Computed values

With r²SCAN, we obtain for Ga2Te5 (space group I4/m, tetragonal) (-2.4% biaxial strain in the (001) plane) an average volume per atom of 31.4 A^3/atom.

Calculations on ZrCaGe2O7 (space group C2, monoclinic) with rigid-ion Morse (force field) yield an average volume per atom of 13.7 A^3/atom.

With DFT-LDA, we obtain for Pd3CdMgSi (space group R3m, rhombohedral) (-1.6% uniaxial strain along [1-100]) a density of electronic states g(E) within roughly 0.2 eV on either side of the Fermi level of 0.218 states/eV per atom.

With PBE0+SOC, we obtain for Ga5N2As3 (space group R3m, rhombohedral) (at 12 GPa) an average volume per atom of 16.2 A^3/atom.

Calculations on In3Se2S2 (space group C2/m) (-1.5% biaxial strain in the (001) plane) with GGA-PBEsol yield a density of electronic states g(E) within roughly 0.2 eV on either side of the Fermi level of 0.183 states/eV per atom, an E_strain of 3.492 meV atom⁻¹ and a mean in-plane stress (negative in compression) of -1.635 GPa.

With GGA-PBEsol, we obtain for Al3Rh2Ti (space group Pm, monoclinic) (remark: without LO-TO splitting) a highest-frequency Γ mode without LO–TO splitting of 420 cm⁻¹.

Calculations on Rb2SO2F4 (space group I4/mmm) with MS-PBEl yield an electron effective mass of 0.92 mₑ.

Calculations on K3Tl2InO6 (space group C2/m) with MACE-MPA-0 (machine-learned potential) (remark: without LO-TO splitting) yield a highest-frequency Γ mode without LO–TO splitting of 410 cm⁻¹.

With PET-OMat-S (machine-learned potential), we obtain for SiB6 (space group Pm-3m, cubic) an average volume per atom of 10.2 A^3/atom. In the lab, it shows a volume of 10.06 Å³/atom (diffraction).

With GGA-PBEsol, we obtain for In4HgAs4Se (space group R3m, rhombohedral) an enthalpy of formation of -0.20 eV per atom.

With r2SCAN+rVV10, we obtain for Ta4GeSi (space group I422, tetragonal) a computed band gap Eg of 0.00 eV.

With rev-vdW-DF2, we obtain for AlCsS2 (space group C2/c, monoclinic) (+0.8% uniaxial strain along [010]) an E_strain of 0.122 meV atom⁻¹ and an applied uniaxial stress (σ > 0 for tension) of 0.163 GPa.

Calculations on zircon-type HfSiO4 with DFT-LDA yield an average volume per atom of 10.6 A^3/atom. Measurements on HfSiO4 (I41/amd) find a volume of 10.73 Å³/atom (diffraction).

With DFT-LDA, we obtain for K2RbNaOI2 (space group I4mm, tetragonal) (remark: without LO-TO splitting) a highest-frequency Γ mode without LO–TO splitting of 358 cm⁻¹.

With HSE, we obtain for Pb4MgTe4Se (space group C2/m, monoclinic) an enthalpy of formation of -0.59 eV per atom.

With GGA-PBEsol, we obtain for Ga5N3As2 (space group R3m, rhombohedral) (+1% biaxial strain in the (10-10) plane) an average volume per atom of 15.6 A^3/atom.

With HSE, we obtain for CoYSi2 (space group Cmcm, orthorhombic) (on the lattice of LaCoSi2) a density of electronic states g(E) within roughly 0.2 eV on either side of the Fermi level of 0.352 states/eV per atom, a DOS spin polarization near EF of -18.03 % and a maximum spin magnetic moment on a single atom of 1.379 μB.

Calculations on Sn2GeSe2S (space group Cm) with HSE03 yield a Sn2GeSe3–Sn2GeS3 mixing energy (P3m1 endmembers as reference) of 1.362 meV atom⁻¹.

Calculations on VW2HfC4 (space group P4/mmm, tetragonal) with DFT-LDA yield a density of electronic states g(E) within roughly 0.2 eV on either side of the Fermi level of 0.459 states/eV per atom.

Calculations on SiSeSF5 (space group Cm) with DFT-LDA yield a density of electronic states g(E) within roughly 0.4 eV on either side of the Fermi level of 0.155 states/eV per atom.

Calculations on Pt2SiGe3 (space group Pn-3m, cubic) with GGA-PBEsol yield a density of electronic states g(E) within roughly 0.4 eV on either side of the Fermi level of 0.382 states/eV per atom and a PtSi2–PtGe2 mixing energy (Fm-3m endmembers as reference) of 22.21 meV atom⁻¹.

Calculations on Cu3Co6NbTa2 (space group Immm, orthorhombic) with GGA-PBEsol yield a compression modulus of 240 GPa.

With GGA-PBEsol, we obtain for Li7O2I3 (space group I4/mmm, tetragonal) an average volume per atom of 16.2 A^3/atom.

Calculations on InCsS2 (space group I-4m2, tetragonal) with LMBJ yield an electron effective mass of 0.36 mₑ.